| compound | space group | system | experiment | functional | remark | calculated energy gap [eV] |
|---|---|---|---|---|---|---|
| GeSi2 | P-3m1, #164 | - | - | rSCAN | - | 0.59 |
| Hf2Zr3CN4 | R-3m | - | - | DFT (LDA) | - | 0.00 |
| LiFeN | P6_3mc, #186 | uniaxial strain ε = +1.5% along [0001] | - | rSCAN | - | 0.25 |
| Zn6WTeN8 | Pm, #6 | uniaxial strain ε = +2.4% along [001] | - | HSE06@PBE | - | 2.45 |
| BeO | F-43m | - | BeO (P63mc): band gap 10.4 eV | DFT-PBE | - | 6.93 |
| In2GaAlO6 | P-6m2 | +3% biaxial strain in the (11-20) plane, other dimensions held | - | HSE06@PBE | - | 2.65 |
| MgCd2ZnO4 | Amm2, #38 | - | - | PBE0@PBE | - | 2.57 |
| Ga2AlAs3 | P3m1, #156 | same cell size and shape as In2AlAs3 | - | PBE+D3 | - | 0.00 |
| AgSbSe2 | R-3m, #166 | same cell size and shape as AgAsSe2 | unstrained AgSbSe2 (Fm-3m): band gap 0.58 eV (298 K) | DFT-PBE | - | 0.00 |
| CaMg2Sb2 | P-3m1, #164 | same cell size and shape as CaMg2Bi2 | - | DFT-PBE | - | 0.83 |
| W3Mn | R-3m, #166 | - | - | DFT-PBEsol | - | 0.00 |
| Ba3ZrSn2O9 | P4/mmm | - | - | DFT (LDA) | - | 1.60 |
| Se2S | C2 | - | - | PBE+D3(BJ) | - | 0.95 |
| wurtzite AlP | P63mc | - | AlP (phase not stated): band gap 2.45 eV (approximate) | GW (G0W0 from PBE) | - | 2.80 |
| ReMoO6 | P4/mmm, #123 | biaxially strained by -1% in the (001) plane | - | DFT-r2SCAN | - | 0.00 |
| L12 FePt3 | Pm-3m | - | - | DFT-r2SCAN | not the ground state | 0.00 |
| VSn3S8 | - | 2D sheet | - | RPBE | doubtful | 0.00 |
| 4H-SiC | - | uniaxial strain ε = -1% along [0001] | unstrained SiC (4H, P63mc): band gap 3.2 eV (300 K) | DFT-HSE06 | - | 3.18 |
| Na3Cl2I | P-3m1, #164 | biaxially strained by +2.4% in the (0001) plane | - | HSE06@PBE | - | 3.98 |
| LiBF4 | Cmcm, #63 | - | - | DFT-HSE06 | - | 10.90 |
| ordered LiCl0.5Br0.5 | P3m1, #156 | biaxially strained by +2% in the (0001) plane, cell otherwise fixed | - | GW (G0W0 from PBEsol) | - | 7.69 |
| gamma′-Fe4C | - | AFM stacking of FM (111) layers | - | DFT-PBE | - | 0.00 |
| cubic PbZrO3 | Pm-3m, #221 | Pmmm initial structure | - | DFT (LDA) | - | 2.23 |
| In2Al2SbAs2P | Pmm2, #25 | - | - | PW91 | - | 0.37 |
| ordered Hf0.25Zr0.75O2 | Pmm2, #25 | biaxially strained by -1.6% in the (100) plane | - | HSE06@PBE | - | 6.08 |
| InOOH-type HScO2 | - | - | - | WC | - | 4.46 |
| Bi3SbTe6 | - | sheet, +2% biaxial strain in its plane | - | GLLB-SC | - | 1.35 |
| SnO | Cmc2_1, #36 | at 4 GPa | SnO (P4/nmm) at ambient pressure: band gap 0.7 eV (indirect, approximate) | HSE06@PBE | - | 1.67 |
| RbLaBi | I4/mmm, #139 | same cell size and shape as KLaBi | - | LAK | - | 0.00 |
| Al2Se3 | R3, #146 | biaxially strained by +2.25% in the (0001) plane, cell otherwise fixed | unstrained Al2Se3 (defect wurtzite, P63mc): band gap 3.1 eV (300 K) | PBE0@PBE | - | 2.41 |
| Hf2SnGeO8 | Immm | +1% biaxial strain in the (100) plane | - | PBE0 | - | 4.44 |
| SnGa4Se7 | Pc, #7 | uniaxial strain ε = -0.5% along [001] | unstrained SnGa4Se7 (Pc): band gap 2.55 eV | vdW-DF-C09 | - | 1.71 |